Crystal  Symmetry  System  expt.  Theory  Remark  Highest phonon wavenumber at q = 0 (without LO–TO splitting) [cm^-1]
AgRbC₂  P4₂/mmc  -  AgRbC2 (P4/mmm): highest zone-centre phonon 1961 cm⁻¹ (powder, Raman)  PET-MAD-S 1.6 (machine-learned potential)  without LO-TO splitting  2025
Hf₄CB  I4₁md  -  -  PBEsol  without LO-TO splitting  611
K4Sn4As2SbP  Cm  -  -  PET-OMat-S (machine-learned potential)  without LO-TO splitting  263
Lu4FeZn3  P4/mmm  -  -  PBEsol  without LO-TO splitting  182
NiPbH6  R-3m  -  -  optB88-vdW  without LO-TO splitting  1907
FeHfH  Pmma  -  -  PBEsol  without LO-TO splitting  1499
Ga₂In₅SbN₈  P3m1  -  -  MACE-MPA-0 (machine-learned potential)  without LO-TO splitting  613
Zr₃MnO  Cmcm  -  -  PET-MAD-S 1.6 (machine-learned potential)  without LO-TO splitting  415
PdCo₃Mn₄  P4/mmm  -  -  r2SCAN  without LO-TO splitting  313
Ba4Ge2N4Br2ICl  P1  -  -  MACE-MPA-0 (machine-learned potential)  without LO-TO splitting  869
PtRb₂F₅  P4/mmm  -  -  PET-MAD-S 1.6 (machine-learned potential)  without LO-TO splitting  547
Mg₄SSeTe₂  P4̄m2  -  -  SevenNet-l3i5 (machine-learned potential)  without LO-TO splitting  300
Na₂CsAs  R3m  -  -  MACE-MPA-0 (machine-learned potential)  without LO-TO splitting  199
Ga₂La  P6/mmm  uniaxial strain ∥ [11̄00]: +2%, transverse dimensions constant  -  PET-OMat-S (machine-learned potential)  without LO-TO splitting  226
KRbBrI  P4/mmm  +1.6% (110) biaxial strain  -  PBEsol  without LO-TO splitting  117
Fe₃Mn₁₃  Amm2  -  -  SevenNet-0 (machine-learned potential)  without LO-TO splitting  295
PbAg₂CaSSe₃  P1  -  -  MACE-MPA-0 (machine-learned potential)  without LO-TO splitting  263
C8H14O6Te2  P-1  -  -  rVV10  without LO-TO splitting  3063
Al₂CoNi₂MnTi₂  P4̄m2  -  -  PET-OMat-S (machine-learned potential)  without LO-TO splitting  370
TiMo3W2PtCu  Pm  -  -  EAM (force field)  without LO-TO splitting  409
TaTi₅  P6̄2m  -  -  PET-OMAD-S (machine-learned potential)  without LO-TO splitting  286
YLuAl2O6  P4/mmm  -  -  PBEsol  without LO-TO splitting  838
Ti₄Bi₂NaRbO₁₂  Amm2  -  -  SevenNet-0 (machine-learned potential)  without LO-TO splitting  835
MoNb₂SiGe₅  C2  -  -  PBEsol  without LO-TO splitting  367